First-principles data

Formula & Space group & Method & Remark & Result & experimental value \\
\hline
pyrochlore yttrium dititanate & Fd$\bar{3}$m, No. 227 & B3LYP & - & volume 11.9 A^3/atom & volume 11.70 Å³/atom (293 K, diffraction) \\
GdIr$_2$ & Fd$\bar{3}$m, No. 227 & r2SCAN+rVV10 & - & net magnetization 2.35 μ_B/atom & saturation moment per atom 2.28 μB (cubic Laves) \\
perovskite RbMnF3 & Pm-3m & RPBE & - & electronic dielectric constant 2.50 & electronic permittivity 2.09 (single crystal, infrared reflectivity at room temperature) \\
monoclinic germanium phosphide & - & DFT-PBEsol & - & volume 19.6 A^3/atom & volume 20.75 Å³/atom (90 K, diffraction) \\
cubic strontium fluoride & - & B3LYP & of the electrons alone, at long wavelengths & refraction index 1.44; double refraction 0.000 & refractive index 1.4461 (at 404.6 nm, 288 K) \\
RbBi2 & Fd-3m & AM05 & - & formation energy from the elements -0.33 eV/atom & - \\
kagome-staircase nickel orthovanadate & - & r2SCANh & - & formation energy from the elements -2.12 eV/atom & - \\
beta-RuP4 & P-1 & DFT (LDA) & - & volume 15.1 A^3/atom & volume 15.44 Å³/atom (diffraction) \\
delta′-LiAl$_3$ & - & r2SCAN+D3 & - & isotropic shear modulus 53.1 GPa; isotropic Young's modulus 128 GPa; isotropic Poisson's ratio 0.208; elastic modulus C$_{11}$ 153 GPa; elastic modulus C$_{12}$ 33.6 GPa; elastic modulus C$_{13}$ 33.6 GPa & - \\
rhombohedral tetracesium lead hexabromide & - & rVV10 & - & formation energy from the elements -1.63 eV/atom & - \\
YbAgGe & P-62m & r2SCAN+D3 & - & elastic modulus C$_{33}$ 112 GPa; elastic modulus C$_{44}$ 57.6 GPa; elastic modulus C$_{66}$ 31.8 GPa & C33 39.7 GPa (ZrNiAl type, single crystal, 4.2 K, ultrasonic phase comparison), C44 34.4 GPa (hexagonal, single crystal, 4.2 K, zero field, ultrasonic phase comparison), C66 25 GPa (hexagonal, single crystal, 4.2 K, zero field, ultrasonic phase comparison) \\
ThCr2Si2-type LaPd$_2$As$_2$ & - & PBE0 & - & volume 19.4 A^3/atom & - \\
rhombohedral BFO & R3c, No. 161 & revPBE+D3 & in its own antiferromagnetic order & net magnetization 0.00 μ_B/atom & BiFeO3 (perovskite): saturation moment per atom 0.01 μB (in a saturating field, 5 K, weak ferromagnetism of canted antiferromagnet, epitaxial film, SQUID magnetometry) \\
wurtz-stannite AgCd$_2$GaS$_4$ & - & vdW-DF2 & - & computed smallest valence-to-conduction band separation at the same k-point 0.66 eV & band gap 2.15 eV (300 K) \\
beta-brass (CuZn) & Pm$\bar{3}$m, No. 221 & r2SCAN+D4 & - & elastic modulus C$_{33}$ 153 GPa; elastic modulus C$_{44}$ 103 GPa; elastic modulus C$_{66}$ 103 GPa & C44 82.3 GPa (0 K, ultrasonic pulse-echo down to 4.2 K) \\
rhombohedral perovskite cesium germanium trichloride & - & HSEsol & - & computed E$_g$ 2.57 eV & - \\